| formula | symmetry | system | functional | remark | result | experiment |
|---|---|---|---|---|---|---|
| β-Si3N4 | P63/m | +2% uniaxial strain along [0001], other dimensions held | GFN1-xTB (tight binding) | - | calculated smallest direct gap 5.284 eV | unstrained Si3N4 (Fd-3m): band gap 4.85 eV (powder, soft X-ray emission and absorption) |
| Bi2Pd | I4/mmm | +2.4% biaxial strain in the (001) plane | LDA | - | DOS within ~0.2 eV of EF 0.392 states/eV per atom; average electron speed at the Fermi level 8.620 10⁵ m/s; E_strained − E_unstrained 9.367 meV atom⁻¹; average of the two in-plane principal stresses (tension taken as positive) 2.705 GPa | - |
| Hf4N5V | R-3m, rhombohedral | - | PET-OMat-S (machine-learned potential) | - | bulk elastic modulus 245 GPa | - |
| Al4NP3 | Amm2, orthorhombic | - | GGA-PBE | doubtful | VRH shear modulus G 46.94 GPa; Hill Young's modulus EH 120.5 GPa; ν_VRH 0.284; hardness (Vickers, empirical estimate) 7.088 GPa; vL (polycrystal) 7.894 km s⁻¹; polycrystalline shear wave velocity 4.337 km s⁻¹ | - |
| CdZnGa4O8 | C2/m | +1% biaxial strain in the (001) plane | HSE06@PBE | - | calculated bandgap 2.27 eV | - |
| WMo3N2 | Cm | -4.5% biaxial strain in the (001) plane, other dimensions held | GGA-PBE | - | DOS within ~0.4 eV of EF 0.572 states/eV per atom; E_strained − E_unstrained 123.5 meV atom⁻¹; average of the two in-plane principal stresses (tension taken as positive) -38.80 GPa | - |
| TaTi2VSi4 | Pmm2 | - | GGA-PBEsol | - | mean atomic volume 14.2 A^3/atom | - |
| GePb5Sn2 | P3m1, trigonal | +1.5% uniaxial strain along [0001], other dimensions held | PET-OMat-S (machine-learned potential) | - | E_strained − E_unstrained 1.456 meV atom⁻¹; uniaxial tensile stress (negative in compression) 0.783 GPa | - |